- MgB4 (Pnma): the study of doping limits (r2SCAN+rVV10, against HSE06's band edges) n-type Fermi-level pinning position below the conduction band edge 0.11 eV, p-type doping limit above the VBM -1.89 eV, doping limit (lesser of n-type and p-type) -1.89 eV
- SnVO4 (#65): DFT-HSE06 (remark: the magnetic order is undecided) net magnetization 0.17 Bohr magnetons per atom
- NdCuS2 (#14): r2SCAN, without spin-orbit coupling, over all directions m_e* 0.48 m0
- Ni7Si3 (#12), interstitial N atom: DFT-r2SCAN binding energy of a single interstitial N atom -1.76 eV, relaxation volume of one N interstitial 8.6 Å^3, M_tot(host cell + one N atom) − M_tot(host cell) 0.00 μ_B
- (321) Th2Tl surface (#140): DFT-PBEsol surface energy γ 1.25 J m⁻²
- n = 3 Ruddlesden–Popper Sr4Ti3O10, Na substituting for Sr: the study of a defect (r2SCAN, against HSE06's band edges) formation energy of the dopant with the Fermi level at midgap 0.28 eV
- Ti8C4N3 (#12), neutral missing N atom: DFT-r2SCAN change in net magnetic moment per vacancy 0.00 μ_B
- CsNaCdS2 (I-4m2), (105) surface: DFT-r2SCAN surface energy γ 0.32 J m⁻²
- claudetite (arsenious oxide) (#14): r2SCAN+rVV10 (remark: without LO-TO splitting) highest-frequency Γ mode without LO–TO splitting 854 cm⁻¹; vs measured: highest zone-centre phonon = 814 cm⁻¹ (Raman)
- Cu2SiSe3 (#44): r2SCAN+rVV10 heat of formation -0.34 eV per atom
- Rh5Si3 (Pbam): DFT-r2SCAN incompressibility 209 GPa
- TbFe2Al (#164): DFT-r2SCAN heat of formation -0.18 eV per atom
- (10-1) Sc6SiS5 surface (#12): RPBE (remark: on (10−1), N next to Sc, H to Sc and Si) activation barrier E_a for dissociating gaseous NH3 on the surface, calculated with the RPBE functional 0.53 eV, ΔE‡(NH3* dissociation, RPBE) 1.11 eV, NH3 dissociation TS energy (RPBE) 0.532 eV, RPBE energy of NH3 fragments coadsorbed on neighboring sites 0.02 eV
- Sb4Se3S3 (#26): an optimally tuned hybrid (PBE-based) tuned fraction of short-range exact exchange 19.6 %, spread Ω of the Wannier function used in the optimal tuning 2.97 Å²
- LaZn2PN4 (I-42m): DFT-HSE06 theoretical smallest direct band-gap energy E_g,dir 3.77 eV, theoretical energy gap including spin-orbit interaction 3.22 eV, density ρ 6.22 g/cm^3, E_hull (compound itself excluded from the hull) -63 meV/atom
- cubic perovskite barium metastannate: an optimally tuned hybrid (PBE-based) tuned fraction of short-range exact exchange 24.8 %, spread Ω of the Wannier function used in the optimal tuning 1.01 Å²
- Rb2Ga2Se3 (C2/m): r2SCAN+rVV10 incompressibility 30 GPa
- (110) SrLaInO4 surface (#26): DFT-r2SCAN VBM depth below vacuum 4.25 eV
- (021) PbTi2O6 surface (#60): DFT-r2SCAN surface energy γ 1.09 J m⁻²
- W5Mo4 (#139): DFT-r2SCAN volume per atom 15.8 Å³ per atom
- Rb2Sn(OH)6 (R-3): DFT-HSE06 theoretical band gap 5.70 eV
- La4InTe3 (I4/mmm): r2SCAN+rVV10 incompressibility 55 GPa
- CsGaP (#71): DFT-r2SCAN density ρ 3.91 g/cm^3, E_hull (compound itself excluded from the hull) 37 meV/atom, E_coh per atom 2.79 eV per atom
- (120) ZrBi2 surface (#58): DFT-r2SCAN surface energy γ 0.78 J m⁻²